BaLuO2Cl [P4mm] | r2SCAN | formation energy: -3.3 eV/atom
HfS$_{5}$Se$_{3}$Sn$_{3}$ [R3m, rhombohedral] | PBEsol | formation energy: -0.6 eV/atom
MnRuW$_{2}$ [Fm$\bar{3}$m, cubic] | LDA | formation energy: 0.3 eV/atom
Hf$_{4}$Zr [I4/m, tetragonal] | SevenNet-l3i5 (machine-learned potential) | formation energy: 0.0 eV/atom
Ga$_{2}$S$_{4}$Te [C2/m, monoclinic] | r2SCAN+D3(BJ) | formation energy: -0.6 eV/atom
VAl [Pmma] | rSCAN (remark: doubtful: it includes the strain energy of another functional's geometry) | formation energy: -0.3 eV/atom
NbIrSi2 [Pmc21] | optPBE-vdW | formation energy: -0.3 eV/atom
O$_{4}$PbSr$_{2}$ [I4/mmm, tetragonal] | PBEsol | formation energy: -2.0 eV/atom [observed: O4PbSr2 (Pbam): formation enthalpy = -1565 kJ/mol (powder, 298.15 K, isoperibol solution calorimetry in 6M HCl)]
AuCd$_{2}$GaO$_{4}$ [I$\bar{4}$2m, tetragonal] | MACE-MPA-0 (machine-learned potential) | formation energy: -1.1 eV/atom
Fe$_{5}$W [P$\bar{6}$2m, hexagonal] | RPA@PBEsol (remark: doubtful: it includes the strain energy of another functional's geometry) | formation energy: 0.2 eV/atom
HgSe$_{2}$Sn [P4/mmm, tetragonal] | RPA@r2SCAN | formation energy: -0.3 eV/atom
TiTaC2 [R3m] | HSE06 | formation energy: -0.7 eV/atom
K2NaI2Br [Immm] | rev-vdW-DF2 (remark: doubtful: it includes the strain energy of another functional's geometry) | formation energy: -1.7 eV/atom
MoS$_{8}$Sn$_{2}$Zr [C2/m, monoclinic] | r2SCAN | formation energy: -0.8 eV/atom
AlB$_{2}$Ga$_{2}$Sb$_{5}$ [R3m, rhombohedral] | LDA | formation energy: 0.2 eV/atom
Ga4PN2Sb [P-4m2] | HSE06 | formation energy: 0.0 eV/atom